According to LDA, RuTa5 (space group Cmmm) has a DOS within ~0.2 eV of E_F of 0.796 states/eV per atom. According to PBEsol, the (101) surface plane of Cu5Ag2 (space group I4/mmm) (thickness t = 8.2 Å) has a calculated energy gap of 0.00 eV. At the HSE06 level, Sb_Ge (site 5 of 6) in Ge6C (space group C2/m) (1 out of 24) (remark: doubtful: it includes the strain energy of another functional's geometry) shows a substitutional energy of 0.91 eV. According to r2SCAN, Re_W (next to 8 V and 6 W) in W3V2Ta (space group P4/mmm) (1 out of 12) has a DOS within ~0.4 eV of E_F of 0.738 states/eV per atom. According to HSE06, the (100) surface plane of PdFeYSi2 (space group I-4m2) (thickness t = 7.9 Å) (remark: doubtful: it includes the strain energy of another functional's geometry) has a surface energy γ of 1.31 J m⁻². At the PBEsol level, D019 WIr3 (space group P63/mmc) shows a DOS within ~0.4 eV of E_F of 0.548 states/eV per atom. At the LDA level, the (001) surface of B19 WIr (space group Pmma) (19.2 Å film) shows a DOS within ~0.2 eV of E_F of 0.737 states/eV per atom. According to LDA, the (100) surface plane of Ni2BaSi (space group Pmmn) (thickness t = 10.0 Å) has a vacuum work function of 2.91 eV. According to r²SCAN+D3(BJ), Al_Zn in Zn2TiO4 (zinc orthotitanate) (space group Fd-3m) (1 out of 8) has a total magnetization of the cell of 1 μ_B and a maximum site-projected spin moment of 0.356 μ_B. At the LDA level, an ultrathin sheet of SrGe2As2 shows an E_vac − E_VBM of 4.53 eV. At the PBEsol level, the (100) surface plane of FeLiN (space group Pmn2_1) (thickness t = 4.3 Å) (remark: doubtful) shows a magnetic moment of 0.44 Bohr magnetons per atom. At the HSE06 level, the (110) surface plane of Mo2TaTi (space group Cmcm) (thickness t = 10.3 Å) shows a vacuum work function of 4.06 eV. At the r2SCAN level, the (110) surface plane of Cu4Ni5Co (space group P4/mmm) (thickness t = 5.2 Å) shows a vacuum work function of 4.78 eV. At the r2SCAN level, Pt_Ti in AlTi2C MAX phase (space group P6_3/mmc) (doped with 6.25% platinum) shows a DOS within ~0.4 eV of E_F of 0.439 states/eV per atom. At the SevenNet-l3i5 (machine-learned potential) level, ZnCdS2 (space group Pm) shows a formation energy per atom of -0.72 eV per atom. According to PBEsol+DMFT, Rh4Ru4Mn4Si3Ge (space group P-43m) has a largest persistent d-electron local moment in the paramagnet of 3.659 μ_B and a largest instantaneous d-shell magnetic moment of 3.806 μ_B. According to r2SCAN, Nb substituting for Cu (site 2 of 2) in Cu2ZnGeTe4 (space group I-4) (1 in 8) has a substitutional energy of 1.36 eV. In experiments on SiO2 (P63/mmc), the volume is 15.23 Å³/atom (diffraction). At the MACE-MPA-0 (machine-learned potential) level, high tridymite (silicon dioxide) shows a cell volume per atom of 17.3 A^3/atom. At the rev-vdW-DF2 level, Ta2Te8ICl (space group P1) shows a crystal density of 6.945 g/cm³, a mean NN distance of 2.881 angstrom, a length of lattice vector a of 6.697 angstrom, a unit cell dimension b of 7.989 angstrom, a lattice constant c of 8.010 angstrom and an avg. distance from I to its 2 NNs of 3.127 angstrom. At the HSE06 level, an ultrathin sheet of AsP5 (remark: doubtful) shows an E_vac − E_VBM of 5.55 eV. According to HSE06, Pb_In in InCu2TlCl6 (space group R-3) (1 out of 4) has a calculated widest band gap in the vicinity of the Fermi level of 2.450 eV, a calculated energy gap between occupied and unoccupied states of 0.187 eV, a total magnetization of the cell of 1 μ_B and a maximum site-projected spin moment of 0.090 μ_B. According to HSE12, the (11-20) surface plane of HgBeS2 (space group R3m) (thickness t = 9.3 Å) has a calculated energy gap of 2.77 eV. According to PBEsol, neutral V_Zr (site 3 of 3) in TaZrC2 (space group P3m1) (36-atom supercell) has a DOS within ~0.4 eV of E_F of 0.281 states/eV per atom. At the SCAN0 level, beta-Sr2SiO4 (space group P21/c) shows a calculated widest band gap in the vicinity of the Fermi level of 7.456 eV and a calculated energy gap between occupied and unoccupied states of 7.456 eV. As measured, Sn2Nb (Fddd) has a volume of 22.19 Å³/atom (diffraction). According to PET-OMat-S (machine-learned potential), Sn2Nb (space group I4/mcm) has a cell volume per atom of 22.9 A^3/atom. At the PBEsol level, Ti12O23Cl (space group Fmm2) shows a calculated widest band gap in the vicinity of the Fermi level of 1.533 eV and a calculated energy gap between occupied and unoccupied states of 0.000 eV. According to LDA, the (110) surface of BeCN2 (space group I-42d) (13.6 Å film) (remark: doubtful: it includes the strain energy of another functional's geometry) has a surface energy γ of 0.59 J m⁻². According to HSE06, Ga_Zn in ZnHg2CdS4 (space group I-42m) (1 out of 4) has a calculated widest band gap in the vicinity of the Fermi level of 1.219 eV and a calculated energy gap between occupied and unoccupied states of 0.000 eV. According to r²SCAN-L, an ultrathin sheet of SnZrS3Se (space group Cm) (number of layers: 2) has a calculated energy gap of 0.38 eV. According to LDA, the (0001) surface plane of CdO (cadmium(II) oxide) (space group P6_3/mmc) (thickness t = 4.7 Å) has an EA of 5.17 eV. According to N12, PdCsBr3 (space group C2/c) (remark: doubtful: it includes the strain energy of another functional's geometry) has a formation energy per atom of -0.90 eV per atom. At the HSE06 level, K3Rb2AuO2Te (space group P-4m2) shows a crystal density of 3.733 g/cm³, a mean NN distance of 2.606 angstrom, a length of lattice vector a of 5.563 angstrom, a lattice constant c of 9.269 angstrom, an avg. distance from K to its 2 NNs of 2.741 angstrom and an avg. distance from Rb to its 2 NNs of 2.788 angstrom.